1. TiFe2Si (Fm-3m), (110) surface, 6.0 Å film: DFT-HSE06 (remark: doubtful) calculated band gap 0.00 eV; vs experiment: TiFe2Si (full Heusler L2_1, Fm-3m): band gap 0.4 eV (film, 300 K, optical absorption)
2. SbSe2 (R-3m, no. 166): HSE06+D3(BJ) calculated band gap 0.00 eV
3. MgScNiCu(110) slab (F-43m, no. 216), film thickness 8.8 Å: DFT-HSE06 calculated band gap 0.00 eV
4. monazite-type SrSeO4(001) slab, film thickness 6.9 Å: DFT-HSE06 calculated band gap 5.89 eV